Computed values

[HSE06+D3(BJ)] BiSbSe3, two-dimensional crystal, parallel-stacked bilayer, Se on top of Sb: theoretical band gap = 0.80 eV
[GW (G0W0 from PBE)] KNaH2O2 (Pm): theoretical band gap = 5.62 eV
[PBE] tetragonal SrO2 (I4/mmm, no. 139): theoretical band gap = 2.98 eV
[r2SCAN+rVV10] hcp Lu: theoretical band gap = 0.00 eV [expt.: band gap = 0 eV (a metal, no gap)]
[HSE06@PBE] AgAlTe2 (I-42d): theoretical band gap = 1.99 eV [expt.: band gap = 2.27 eV (300 K, room-temperature measurement quoted from Tell et al.)]
[HSEsol] orthorhombic HfZrTiSnO8 (C222, no. 21), (2,2) superlattice: theoretical band gap = 4.64 eV
[r²SCAN] GeSe, sheet, two layers, turned 180°, Ge over Ge: theoretical band gap = 1.23 eV
[HSE06@PBE] monoclinic ordered In0.25Ga0.25Al0.5P (Pm, no. 6), (2,2) superlattice: theoretical band gap = 2.01 eV
[LDA] trigonal ordered HgSe0.5S0.5 (P3m1, no. 156): theoretical band gap = 0.00 eV
[HSE06@PBE] orthorhombic GaPO4 (C222_1, no. 20): theoretical band gap = 6.71 eV [expt.: GaPO4 (P3121): band gap = 7.1 eV]
[HSE06@PBE] trigonal H2CaCdO2Cl2 (P3m1, no. 156), (1,1) superlattice: theoretical band gap = 4.74 eV
[GW (G0W0 from PBE)] monoclinic OsAsP (P2/m, no. 10), (1,1) superlattice: theoretical band gap = 0.85 eV
[PBEsol] Re4S2Se5Te (P3m1): theoretical band gap = 0.00 eV
[r²SCAN] hexagonal NiFe2Co (P-6m2, no. 187): theoretical band gap = 0.00 eV
[LDA] tetragonal Li2SrTaNbO7 (I4mm, no. 107), (1,1) superlattice: theoretical band gap = 1.55 eV
[HSE06@PBE] tetragonal ordered Hf0.5Zr0.5Si0.5Ge0.5O4 (I-4, no. 82), (1,1) superlattice: theoretical band gap = 6.42 eV
[SCAN] monoclinic YScAl2N4 (Cm, no. 8): theoretical band gap = 1.45 eV
[PBE+D3(BJ)] trigonal CuInI4 (P3m1, no. 156): theoretical band gap = 0.00 eV
[PBEsol] triclinic Hf3ZrSiCN2 (P1, no. 1), (2,2) superlattice: theoretical band gap = 0.00 eV
[HSE06@PBE] 3R-MoSSe (R3m): theoretical band gap = 1.12 eV [expt.: MoSSe (P3m1): optical gap = 1.68 eV (film, 1 layer, photoluminescence)]
[PBEsol] tetragonal Mn6ZnHgCN (P4mm, no. 99), (1,1) superlattice: theoretical band gap = 0.00 eV
[r2SCAN+rVV10] trigonal ReMoSSeTe2 (P3m1, no. 156), (1,1) superlattice: theoretical band gap = 0.00 eV
[GFN1-xTB (tight binding)] WMoSe2S2 (P3m1), 4 + 4 superlattice: theoretical band gap = 0.48 eV [expt.: WMoSe2S2 (alloy, P63/mmc): optical gap = 1.74 eV (nanostructure, UV-Vis absorbance)]
[HSE06@PBE] monoclinic ordered Sn0.25Ge0.25Si0.5O2 (Pm, no. 6), (2,2) superlattice: theoretical band gap = 4.19 eV